Calculated properties

Calculations on cubic Laves phase yttrium dialuminide with revTPSS yield a C33 of 186 GPa, a C44 of 62.9 GPa and a C66 of 62.9 GPa.
Calculations on tetragonal barium molybdate(VI) with vdW-DF3-opt2 yield a C33 of 86.2 GPa, a C44 of 28.9 GPa and a C66 of 35.6 GPa.
Calculations on rhombohedral bismuth iron oxide with r2SCAN+D4 yield a C33 of 158 GPa, a C44 of 36.2 GPa and a C66 of 51.6 GPa. Experimentally, BiFeO3 (R3c) has a C44 of 40 GPa (by acoustic pump-probe spectroscopy, on a single crystal).
With rVV10, we obtain for Ti2CS (P63/mmc, #194) a C33 of 343 GPa, a C44 of 148 GPa and a C66 of 113 GPa.
With B3LYP, we obtain for cubic scandium sesquioxide a C33 of 284 GPa, a C44 of 91.9 GPa and a C66 of 91.9 GPa.
Calculations on ε-cobalt monosilicide with revPBE yield a C33 of 353 GPa, a C44 of 117 GPa and a C66 of 117 GPa. Measurements on it find a C44 of 115.9 GPa (single crystal, 300 K).
Calculations on cobaltous carbonate (CoCO3) (R-3c, #167) with PBE+U yield a C33 of 139 GPa, a C44 of 43.9 GPa and a C66 of 65.4 GPa.
With LAK, we obtain for Ca3Al2Si3O12 (Ia-3d) a C33 of 331 GPa, a C44 of 106 GPa and a C66 of 106 GPa. Experiment gives it a C44 of 105 GPa (295 K, Brillouin scattering).
Calculations on skutterudite CoAs3 (Im-3) with rVV10 yield a C33 of 222 GPa, a C44 of 70.9 GPa and a C66 of 70.9 GPa.
Calculations on ureyite (NaCrSi2O6) with r2SCAN+rVV10 yield a C33 of 308 GPa, a C44 of 75.5 GPa and a C66 of 105 GPa.
Calculations on BaV2O6·H2O (P212121, #19) with HSE06+D3 yield a C33 of 36.8 GPa, a C44 of 16.5 GPa and a C66 of 28.8 GPa.
With revPBE+D3, we obtain for zinc monoselenide (ZnSe) a C33 of 86.1 GPa, a C44 of 38.0 GPa and a C66 of 38.0 GPa. In the lab, it shows a C44 of 44.1 GPa (298 K).